{"formula": "Cs2AgCl", "sg": "Cmcm", "xc": "DFT (PBEsol)", "calculated band gap [eV]": 0.00}
{"formula": "CaMgAsBr", "sg": "P4/nmm", "xc": "r2SCAN meta-GGA", "calculated band gap [eV]": 1.79}
{"formula": "monoclinic Ge₇C", "sg": "Pm", "xc": "HSE06 hybrid DFT", "formation energy [eV/atom]": 0.32}
{"formula": "cubic InCoMn₂", "sg": "F4̄3m", "case": "-1.5% (111) biaxial strain", "experiment": "unstrained InCoMn2 (F-43m): a = 6.142 Å (polycrystal, powder XRD)", "xc": "r2SCAN meta-GGA", "remark": "not the ground state", "lattice constant a [Å]": 6.131, "density [g/cm³]": 8.177, "mean distance to the nearest neighbour [Å]": 2.630, "shortest distance from In to its first shell of neighbours [Å]": 2.650, "longest distance from In to its first shell of neighbours [Å]": 2.672, "strain normal to the (111) plane [%]": 1.103}
{"formula": "hexagonal AgPt", "sg": "P6̄m2", "xc": "r2SCAN meta-GGA", "remark": "without LO-TO splitting", "highest zone-center phonon frequency [cm-1]": 177}
{"formula": "tetragonal AuPd₂Zr", "sg": "I4/mmm", "xc": "HSE06 hybrid DFT", "calculated band gap [eV]": 0.00}
{"formula": "Sr2CdMoO6", "sg": "I4/m", "xc": "SevenNet-0 (machine-learned potential)", "lowest optical phonon at the zone centre (negative if imaginary) [cm⁻¹]": -95.65}
{"formula": "monoclinic Ag₂Pt₃Pd₃", "sg": "C2/m", "xc": "optB88-vdW", "remark": "doubtful: it includes the strain energy of another functional's geometry", "energy of mixing from Pd3Ag and Pt3Ag in the Cmmm structure [meV/atom]": -9.960}
{"formula": "Sn2SeS3", "sg": "R-3m", "xc": "optPBE-vdW", "formation energy [eV/atom]": -0.46}
{"formula": "triclinic In₂AgLiSe₃S", "sg": "P1", "xc": "DFT (PBEsol)", "mean electron effective mass [m_e]": 0.12}
{"formula": "monoclinic Sc₄PAsBiSb", "sg": "P2/m", "xc": "r2SCAN+SOC", "volume [Å³/atom]": 22.7}
{"formula": "pyrite-type SiN₂", "case": "-1.2% (001) biaxial strain", "xc": "PBE0", "calculated band gap [eV]": 7.62}
{"formula": "trigonal SnCa₂S₃", "sg": "P3̄m1", "xc": "DFT (PBEsol)", "formation energy [eV/atom]": -1.59}
{"formula": "trigonal Cd₃Mg₃SeTe₅", "sg": "P3m1", "xc": "PET-MAD-S 1.6 (machine-learned potential)", "remark": "without LO-TO splitting", "highest zone-center phonon frequency [cm-1]": 284}
{"formula": "tetragonal ZnAgCuSiSe₄", "sg": "I4̄", "xc": "DFT (PBEsol)", "remark": "without LO-TO splitting", "highest zone-center phonon frequency [cm-1]": 392}
{"formula": "LuTaO4", "sg": "Cmcm", "xc": "r2SCAN+D3(BJ)-ATM", "calculated band gap [eV]": 5.05}